Simulation summary

## CoFe3Li4O8 (R-3m), +0.5% uniaxial strain along [0001]
DFT-PBEsol results
spin polarisation near the Fermi level: 0.97 %
largest spin moment on one atom: 3.583 μB

## FeNi (P4/nmm), -1% biaxial strain in the (110) plane
DFT-PBE results
remark: doubtful
spin polarisation near the Fermi level: -55.02 %

## TaRuSr2O6 (P4/mmm)
DFT-PBEsol results
remark: doubtful
spin polarisation near the Fermi level: -31.39 %

## HoPtBi (F-43m)
DFT-r2SCAN results
remark: doubtful
spin polarisation near the Fermi level: -81.46 %

## Co4B3 (C2/c)
DFT-PBEsol results
spin polarisation near the Fermi level: -19.27 %
largest spin moment on one atom: 0.246 μB

## PbCrSr2O6 (Fm-3m)
LDA+U results
remark: doubtful: the smearing may have much effect on the result
spin polarisation near the Fermi level: 83.59 %

## OsMg4N4 (P-43m)
DFT-PBE results
spin polarisation near the Fermi level: -20.55 %
largest spin moment on one atom: 1.044 μB

## VSe2, 2D form
vdW-DF results
spin polarisation near the Fermi level: 83.68 %
mean in-plane Young's modulus of the sheet: 50.16 N/m

## VHf3N4 (Pm-3m), on the lattice of Hf3TiN4
DFT-PBEsol results
remark: doubtful
spin polarisation near the Fermi level: 25.86 %

## AlMn2V (P42/mmc)
DFT-PBEsol results
remark: doubtful: the average over energy may be far from the value at the Fermi level itself, and can even change the other way
spin polarisation near the Fermi level: -67.43 %

## L10 FePt (P4/mmm), -0.5% biaxial strain in the (001) plane
DFT (LDA) results
spin polarisation near the Fermi level: -10.41 %
largest spin moment on one atom: 2.644 μB
energy relative to the unstrained cell: 0.830 meV/atom
mean in-plane stress, positive in tension: -1.997 GPa
measured: FePt (P4/mmm): ordered moment 2.8 μB (for Fe, by neutron diffraction, on a bulk sample)

## CoO2, 2D form
DFT (LDA) results
remark: doubtful: the smearing may have much effect on the result
spin polarisation near the Fermi level: -61.29 %
largest spin moment on one atom: 0.700 μB

## CeC3O6H3 (R3m)
DFT-r2SCAN results
spin polarisation near the Fermi level: 100 %
largest spin moment on one atom: 0.963 μB

## Cu3NbLi4O8 (C2/m), +4.5% biaxial strain in the (001) plane, other dimensions held
DFT-PBEsol results
spin polarisation near the Fermi level: -0.51 %
mean in-plane stress, positive in tension: 9.525 GPa

## Fe2AlO4 spinel (Fd-3m), +1.2% shear strain between [001] and [110]
DFT-PBEsol results
remark: doubtful: the average over energy may be far from the value at the Fermi level itself, and can even change the other way
spin polarisation near the Fermi level: -71.65 %

## PrMnO2S (P4/mmm)
DFT-PBE results
spin polarisation near the Fermi level: 93.08 %
largest spin moment on one atom: 3.359 μB